Simulation summary

Compound & Symmetry & System & Theory & Remark & Result & measured \\
\hline
YMn4Fe8 & I4/mmm, No. 139 & - & r2SCAN & - & Y 4d contribution to N(E$_F$) in states per eV per Y atom 0.61; Mn 3d contribution to N(E$_F$) in states per eV per Mn atom 0.62; Fe 3d contribution to N(E$_F$) in states per eV per Fe atom 0.66 & - \\
half-Heusler CdLiSb & - & 121Sb Mössbauer spectrum & r2SCAN+rVV10 & - & isomeric shift of Sb referred to InSb 1.30 mm/s; antimony nuclear quadrupole coupling e²Qq 0.00 mm/s & - \\
YbBi2 & Cmcm & - & r2SCAN+rVV10 & - & abs. cross section per particle volume (small sphere in water, 400–700 nm) 17 μm²/μm³; abs. cross section per particle volume (small sphere in water, 700–1350 nm) 4.0 μm²/μm³ & - \\
C$_3$H$_{10}$NI & P2$_1$/m & - & r2SCAN+rVV10 & - & average volume per atom 10.0 A^3/atom & volume 10.52 Å³/atom (93 K, diffraction) \\
indium hafnium fluoride (In$_2$HfF$_6$) & C2/m & - & r2SCAN+rVV10 & - & electron m* at 9° relative to the a axis 0.90 mₑ; effective electron mass at 9° to the ab-plane normal 1.5 mₑ; effective electron mass in the b direction 4.8 mₑ & - \\
potassium cadmium iron chloride (KCdFeCl$_5$) & C2/c & - & r2SCAN+U+rVV10 shifted to the HSE06 gap & - & n(0) 1.74; optical dielectric constant 3.03; refractive index at a wavelength of 589 nm 1.77; Δn(λ → ∞) 0.025; refractive-index anisotropy at 589 nm 0.027; Abbe's number 31 & - \\
Pd2HfSn & Pmmn & - & r2SCAN & - & average volume per atom 17.6 A^3/atom & - \\
C$_{10}$H$_8$Br$_2$CdN$_2$ & C2/c & - & r2SCAN+rVV10 & - & average QTAIM atomic volume of N 14.0 Å3; average QTAIM atomic volume of H 6.6 Å3; average QTAIM atomic volume of Cd 16.5 Å3; average QTAIM atomic volume of C 10.2 Å3; average QTAIM atomic volume of Br 38.7 Å3 & - \\
Rb3LaCe2S6 & C2/m & - & r2SCAN+rVV10 & - & average QTAIM atomic volume of Rb 28.3 Å3; average QTAIM atomic volume of La 21.5 Å3; average QTAIM atomic volume of Ce 20.8 Å3; average QTAIM atomic volume of S 35.0 Å3 & - \\
magnesium nickel antimonide (MgNi$_5$Sb) & P4/mmm & - & r2SCAN & - & computed SOC-corrected band gap 0.00 eV & - \\
rubidium calcium plutonium oxide (Rb$_3$Ca$_2$PuO$_6$) & C2/m & - & r2SCAN & - & energy above hull (E$_{hull}$) 0.0 meV atom⁻¹; E$_{coh}$ per atom 4.83 eV/atom; calculated density 5.48 g/cm^3; ΔE$_f$ with SOC -2.636 eV/atom & - \\
Sr$_2$Ag$_3$Ga intermetallic & Pmm2 & - & r2SCAN & - & D(E$_F$) 0.70 per eV per atom & - \\
titanium gallium arsenide (Ti$_5$Ga$_2$As) & Amm2 & - & r2SCAN & - & Ti 3d electron count per atom (filled states) 2.9; normalized first moment of the occupied Ti 3d projected density of states about E$_F$ -1.45 eV; Ga 4s electron count per atom (filled states) 1.2; normalized first moment of the occupied Ga 4s projected density of states about E$_F$ -6.73 eV; Ga 4p electron count per atom (filled states) 2.7; normalized first moment of the occupied Ga 4p projected density of states about E$_F$ -2.31 eV & - \\
sodium zinc tin arsenide (Na$_2$Zn$_3$SnAs$_4$) & Cm & - & r2SCAN & - & N(E$_F$) including spin-orbit coupling 0.007 per eV per atom & - \\
AgB$_2$Br$_8$Tl & R$\bar{3}$ & - & r2SCAN+rVV10 shifted to the HSE06 gap & - & n(0) 2.01; optical dielectric constant 4.03; refractive index at a wavelength of 589 nm 2.06; Δn(λ → ∞) 0.007; refractive-index anisotropy at 589 nm 0.008; Abbe's number 28 & - \\
lanthanum palladium platinum phosphide (La$_2$PdPt$_3$P$_4$) & P$\bar{4}$m2 & - & r2SCAN & - & imaginary dielectric function ε$_2$ (interband only) at 3 eV 12; imaginary dielectric function ε$_2$ (interband only) at 5 eV 8.8 & - \\
Cd2CoNpO6 & P21/c & - & r2SCAN+U shifted to the HSE06 gap & - & n(0) 2.31; optical dielectric constant 5.32; refractive index at a wavelength of 589 nm 2.43; Δn(λ → ∞) 0.048; refractive-index anisotropy at 589 nm 0.052; Abbe's number 12 & - \\
Mg8Ga2Ge & C2/m & - & r2SCAN & metallic, and in good metals electrons carry most of the heat & Pugh's ratio B/G 2.28; P-wave velocity V$_P$ 4.97 km s⁻¹; shear sound velocity 2.62 km s⁻¹; average sound velocity 2.93 km s⁻¹; Θ$_D$ 316 K; κ$_L$,min 0.75 W/mK & - \\
La$_4$PSe$_3$ & Cmmm & - & r2SCAN+rVV10 & - & average volume per atom 28.0 A^3/atom & - \\
yttrium copper indium sulfide (Y$_2$CuInS$_4$) & Cmcm & - & r2SCAN & - & compression modulus 57 GPa & - \\
rubidium plutonium fluoride (Rb$_2$Pu$_2$F$_7$) & Cmmm & - & r2SCAN+U & - & nearest-neighbour Pu–F distance 2.42 Å; nearest-neighbour Rb–F distance 2.70 Å & - \\
magnesium niobium oxide (Mg$_3$Nb$_2$O$_8$) & Cmce & - & r2SCAN + spin-orbit coupling & - & spin-splitting energy ΔE (VB) 0.00 meV; linear-in-k valence-band spin-splitting parameter 0.00 eV Å; CB spin splitting 0.00 meV; conduction-band spin-splitting coefficient α 0.00 eV Å & - \\
Cs2Cu2NiF6 & C2/m & - & r2SCAN+U & - & average nickel spin moment with its induced spin polarisation included 2 Bohr magnetons & - \\
Ba8NiAu2 & C2/m & - & r2SCAN+rVV10 & - & average volume per atom 49.3 A^3/atom & - \\
La$_2$ScPt$_4$Al$_3$ intermetallic & P$\bar{4}$m2 & - & r2SCAN & - & La-site V$_{zz}$ 6.57 ×10²¹ V/m²; La-site field-gradient asymmetry parameter 1; La NQCC (absolute value) 32.7 MHz; highest-frequency La NQR line 6.26 MHz; Sc-site V$_{zz}$ 3.56 ×10²¹ V/m²; Sc-site field-gradient asymmetry parameter 0.00 & - \\
Ta2NbRu3 & Pmma & - & r2SCAN & - & abs. cross section per particle volume (small sphere in water, 400–700 nm) 7.8 μm²/μm³; abs. cross section per particle volume (small sphere in water, 700–1350 nm) 3.6 μm²/μm³ & - \\
AsB$_2$Rh$_5$Sc$_2$ & P4/mbm & - & r2SCAN & - & avg. Bader charge (Sc) 1.65 e; avg. Bader charge (Rh) -0.56 e; avg. Bader charge (B) -0.17 e; avg. Bader charge (As) -0.19 e & - \\
LaNiZn$_2$ intermetallic & Cmcm & - & r2SCAN & - & imaginary dielectric function ε$_2$ (interband only) at 0.5 eV 41; imaginary dielectric function ε$_2$ (interband only) at 0.75 eV 38; imaginary dielectric function ε$_2$ (interband only) at 1 eV 30; imaginary dielectric function ε$_2$ (interband only) at 1.25 eV 26; imaginary dielectric function ε$_2$ (interband only) at 1.5 eV 23; imaginary dielectric function ε$_2$ (interband only) at 2 eV 24 & - \\
Ga$_4$GePb$_4$S$_{12}$ & P$\bar{4}$2$_1$c & - & r2SCAN & - & computed spin-orbit-corrected direct band-gap energy 2.52 eV & band gap 2.35 eV (tetragonal, approximate) \\
AlB$_2$InO$_6$ & R$\bar{3}$ & - & r2SCAN & - & Pugh's ratio B/G 1.86; P-wave velocity V$_P$ 8.50 km s⁻¹; shear sound velocity 4.75 km s⁻¹; average sound velocity 5.29 km s⁻¹; Θ$_D$ 754 K; κ$_L$,min 2.3 W/mK & - \\
cesium potassium tin chloride (Cs$_2$KSn$_2$Cl$_7$) & I4/mmm & - & r2SCAN+rVV10 & - & Sn 5p electron count per atom (filled states) 1.4; Cl 3p electron count per atom (filled states) 5.6; occupied Cl 3p band center relative to the valence band maximum -3.86 eV & - \\
palladium platinum antimonide (PdPt$_4$Sb$_2$) & P4/mmm & - & r2SCAN & - & D(E$_F$) 0.46 per eV per atom & - \\